Computed values

Crystal; Space group; Case; Method; Remark; Result; observed
lithium metavanadate; Cm; -; DFT (PBEsol); -; "directionally averaged hole effective mass (harmonic mean) 2.887 m₀; Voigt–Reuss–Hill shear modulus 11.70 GPa; E_Hill 32.35 GPa; Poisson's ratio from the Hill-averaged bulk and shear moduli 0.383; longitudinal wave velocity of the polycrystalline aggregate 5.171 km/s"; -
IrNaS2; R3m; -; GW (G₀W₀@r2SCAN); -; theoretical direct band gap 1.878 eV; -
CoFe2Ir6Zr3; C2/m; -; DFT (PBEsol); -; "DOS within ~0.4 eV of EF 0.984 states/eV per atom; spin polarisation in the vicinity of the Fermi level -22.98 %; maximum local spin moment 2.013 μB"; -
AgGaS2; P3m1; -; DFT (LDA); -; lowest optical-branch frequency at the BZ center (negative for an imaginary mode) 65.15 cm-1; -
ZrY2N3; I4/mmm; -; PET-OMAD-S (machine-learned potential); -; mean atomic volume 13.3 Å³ per atom; -
AgAuPtTi; I-4m2; -; MS2; -; "DOS within ~0.2 eV of EF 0.649 states/eV per atom; average band velocity magnitude at EF 1.987 10⁵ m/s"; -
Ga3InAs2Sb2; Amm2; -; DFT (r2SCAN); without LO-TO splitting; ω_max(Γ) 231 cm-1; -
Au4Ru4MoTa3; Imm2; -; DFT (PBEsol); doubtful: the cell and its end members may not have kept one structure; mixing energy relative to TaRuAu and MoRuAu in the I4mm structure 10.98 meV atom⁻¹; -
scandium niobate; Pnc2; -; DFT (LDA); doubtful; electron effective mass 2.32 m₀; -
α-beryllium sulphate; -; pressurized to 3 GPa; DFT (PBEsol); -; volumetric strain -8.355 %; -
tetragonal scheelite BiVO4; I41/a; -1.5% biaxial strain in the (110) plane; PET-OMAD-S+D3(BJ) (machine-learned potential); -; mean atomic volume 12.1 Å³ per atom; unstrained BiVO4 (Pbcn): volume 13.51 Å³/atom (diffraction)
Au4La; I4/mmm; -; r2SCAN+SOC; -; DOS within ~0.4 eV of EF 0.369 states/eV per atom; -
Cu4SnGeS6; Cm; -; DFT (PBEsol); -; "minimum first-shell coordination distance d_min of S 2.248 Å; longest S bond length in the first coordination shell 2.522 Å"; -
ZrHfCa2SbP3; Pm; -; PET-MAD-S 1.6 (machine-learned potential); -; lowest optical-branch frequency at the BZ center (negative for an imaginary mode) 69.28 cm-1; -
ZnPbMgSe3; P3m1; -; PBEsol+D3(BJ); -; mean atomic volume 27.1 Å³ per atom; -
KGaSi; P63/mmc; -; DFT (PBEsol); -; B0 36 GPa; -
Zn2LaBaSi2; P-3m1; (0001) plane strained biaxially by -1%; r2SCAN+D3(BJ)-ATM+SOC; -; "DOS within ~0.2 eV of EF 0.529 states/eV per atom; strain-induced change in total energy 2.378 meV atom⁻¹; mean biaxial stress (tension positive) -1.617 GPa"; -
TiSiC2; P-4m2; -; DFT (PBEsol); -; B0 190 GPa; -
A15 Cr3Ge; -; -; hybrid DFT (HSE06); without LO-TO splitting; ω_max(Γ) 341 cm-1; -
HfLi2Ca2Se5; C2/m; -; MACE-MPA-0+D3(BJ) (machine-learned potential); -; mean atomic volume 21.9 Å³ per atom; -
Rb4I3BrF4; Amm2; +0.5% uniaxial strain along [001]; DFT (PBEsol); without LO-TO splitting; ω_max(Γ) 271 cm-1; -
β-magnesium silicide; -; +1.5% shear deformation between [001] and [110]; hybrid DFT (HSE06); -; theoretical direct band gap 2.516 eV; unstrained Mg2Si (Fm-3m): smallest direct gap 2.17 eV
Zn2Cd2CaTe5; Imm2; -; DFT (PBEsol); -; mean atomic volume 33.1 Å³ per atom; -
MgSe; I-4m2; -; DFT (r2SCAN); -; theoretical electronic band gap 3.33 eV; MgSe (zinc blende, F-43m): band gap 4.05 eV (300 K)